First-principles data

lillianite (Bi2Pb3S6) by r²SCAN -> volume per atom 26.3 Å³/atom [experiment: volume 25.89 Å³/atom (diffraction)]
Ta2Rb3AsS11 in Cc, #9 by RPBE (remark: it relaxed far from the starting structure) -> calculated Eg^dir 1.98 eV [experiment: optical gap 2.21 eV (powder, electronic absorption spectroscopy)]
chalcopyrite CdGeP2 by SCAN -> ΔEf -0.15 eV per atom [experiment: formation enthalpy -97.2 kJ/mol, or -0.252 eV/atom]
InP, geometry optimized at the r²SCAN+rVV10 level by QSGW with the vertex -> calculated Eg^dir 1.45 eV [experiment: band gap 1.34 eV (zincblende, 300 K, direct)]
klockmannite CuSe in P63/mmc by RPBE -> ΔEf -0.09 eV per atom [experiment: formation enthalpy -39.6 kJ/mol (at 298 K, by calorimetry)]
SnTl2S3 in C2/m, #12 by optB88-vdW -> ΔEf -0.46 eV per atom
Tl in P63/mmc by BEEF-vdW -> elastic constant C33 41.0 GPa, elastic constant C44 6.0 GPa, elastic constant C66 3.5 GPa [experiment: C33 52.8 GPa (single crystal, 300 K, ultrasonic pulse-echo), C44 7.2 GPa (hexagonal, single crystal, 298 K), C66 2.7 GPa (hcp, 300 K)]
B2 IrY in Pm-3m, #221 by B3LYP -> volume per atom 20.6 Å³/atom [experiment: volume 19.65 Å³/atom (diffraction)]
TaTlS3 in Pnma, #62, geometry optimized with r2SCAN by PBE0 -> calculated Eg^dir 1.77 eV [experiment: band gap 0.78 eV (chain structure of edge-sharing double octahedra, powder, optical measurement)]
BaLa2In2S7 in Pbam by revPBE+D3 -> unit cell dimension a 11.493 Å, b-axis length 12.264 Å, unit cell dimension c 4.045 Å
B2 AuEr by revPBE -> ΔEf -0.88 eV per atom
AsI3 in R-3, #148 by r²SCAN+rVV10 -> ΔEf -0.20 eV per atom [experiment: formation enthalpy -13.6 kcal/mol, or -0.147 eV/atom (298 K)]
K4Si23 clathrate by GGA-PBE -> volume per atom 20.5 Å³/atom [experiment: volume 20.24 Å³/atom (diffraction)]
rocksalt SrO in Fm-3m, #225 by GGA-PBEsol -> effective isotropic shear modulus μ 59.6 GPa, aggregate Young's modulus 148 GPa, ν_iso 0.238, elastic constant C11 184 GPa, elastic constant C12 48.9 GPa, elastic constant C13 48.9 GPa [experiment: shear modulus 58.7 GPa, Young's modulus 143 GPa (cubic, polycrystal, 293 K), Poisson's ratio 0.21 (cubic, polycrystal, 293 K), C11 172.6 GPa (single crystal, 200 K), C12 43.5 GPa (cubic, single crystal, 300 K)]
BeLi2F4 in R-3, #148 by B3LYP -> calculated electronic band gap 10.18 eV
rock-salt NaF in Fm-3m by rVV10 -> effective isotropic shear modulus μ 33.5 GPa, aggregate Young's modulus 82.8 GPa, ν_iso 0.237, elastic constant C11 113 GPa, elastic constant C12 22.0 GPa, elastic constant C13 22.0 GPa [experiment: shear modulus 31.4 GPa, Young's modulus 79.01 GPa (single crystal), Poisson's ratio 0.24 (cubic, polycrystal, 293 K), C11 97 GPa (295 K), C12 24.3 GPa (295 K)]
inverse Heusler CoFe2Si in F-43m, #216 by vdW-DF-cx -> net spin moment 1.23 μB per atom [experiment: saturation moment per atom 1.22 μB (polycrystal, 5 K, SQUID magnetometry at 5 T)]
francisite (BiCu3O8Se2Cl) by HSE06+D3 -> unit cell dimension a 6.313 Å, b-axis length 9.576 Å, unit cell dimension c 7.162 Å [experiment: a = 6.354, b = 9.63, c = 7.22 Å (diffraction, on the paper's own axes)]
La3S4 in I-43d, #220 by AM05 -> effective isotropic shear modulus μ 35.5 GPa, aggregate Young's modulus 93.0 GPa, ν_iso 0.311, elastic constant C11 130 GPa, elastic constant C12 57.9 GPa, elastic constant C13 57.9 GPa
orthorhombic PdSe2 by r²SCAN-L -> ΔEf -0.30 eV per atom
weissbergite (TlSbS2) in P-1 by HSE (remark: it relaxed far from the starting structure) -> unit cell dimension a 6.330 Å, b-axis length 7.284 Å, unit cell dimension c 11.896 Å, angle between the b and c axes 102.89 °, interaxial angle β 97.22 °, γ 114.31 ° [experiment: a = 6.123, b = 6.293, c = 11.838 Å (on the paper's own axes)]
Mn5Si3O12 in Ia-3d, #230 by r²SCAN -> energy of cohesion 5.62 eV per atom
ordered In0.5Al0.5P in I-42d, #122 by MS2 -> calculated Eg^dir 1.99 eV [experiment: In0.5Al0.5P (zincblende random alloy, F-43m): smallest direct gap 2.6 eV (film, low-temperature optical absorption)]
cubic TiBaO3 by rVV10 -> unit cell dimension a 4.034 Å [experiment: a = 4.006 Å (diffraction)]
orthorhombic CuGeO3 by HSE06+D3 -> volume per atom 11.8 Å³/atom [experiment: volume 11.95 Å³/atom (diffraction)]
tetrahedrite Cu12Sb4S13 by SCAN -> net spin moment 0.07 μB per atom
InYBa2Se5 in Cmc2_1, #36, geometry optimized at the r²SCAN+rVV10 level by G0W0@r²SCAN -> calculated electronic band gap 2.52 eV [experiment: band gap 2.31 eV (powder, diffuse reflectance)]
Cu3PS4 in Pmn21 by r²SCAN -> unit cell dimension a 7.234 Å, b-axis length 6.295 Å, unit cell dimension c 6.042 Å [experiment: a = 7.282, b = 6.339, c = 6.075 Å (diffraction, on the paper's own axes)]
InPd in Pm-3m, #221 by rev-vdW-DF2 -> ΔEf -0.49 eV per atom [experiment: formation enthalpy -122.8 kJ/mol (powder, 320 K, liquid-tin solution calorimetry)]
LaNiO2 in P4/mmm by r²SCAN -> effective isotropic shear modulus μ 73.0 GPa, aggregate Young's modulus 190 GPa, ν_iso 0.302, elastic constant C11 322 GPa, elastic constant C12 142 GPa, elastic constant C13 69.1 GPa
rutile SnO2 in P42/mnm by vdW-DF3-opt2 -> effective isotropic shear modulus μ 86.5 GPa, aggregate Young's modulus 225 GPa, ν_iso 0.298, elastic constant C11 224 GPa, elastic constant C12 159 GPa, elastic constant C13 136 GPa [experiment: shear modulus 101 GPa (single crystal, Voigt-Reuss-Hill average of ultrasonic elastic constants), Young's modulus 263 GPa (298 K), Poisson's ratio 0.29 (298 K), C11 261.7 GPa (cassiterite (rutile structure), 298 K), C12 177.2 GPa (cassiterite (rutile structure), 298 K), C13 155.5 GPa (single crystal)]
CuCa2O3 in Immm, #71 by DFT-LDA -> spin moment per Cu atom 0.11 μ_B [experiment: ordered moment 0.09 μB (quasi one-dimensional corner-sharing Cu-O chain structure, single crystal, for Cu, zero-field muon spin relaxation)]